Calculated properties

Crystal	Space group	System	Functional	Result	observed
La2Pd3AgGe4	C222	-	DFT-PBEsol	density of states within about 0.4 eV of the Fermi level 0.487 states/eV per atom	-
SiO2 (silicon dioxide)	R32	(10-10) facet, 4.6 Å thin film	DFT-PBEsol	computed smallest direct gap 3.681 eV	bulk SiO2 (P42/mnm): optical gap = 8.75 eV (single crystal, 290 K, optical absorption threshold)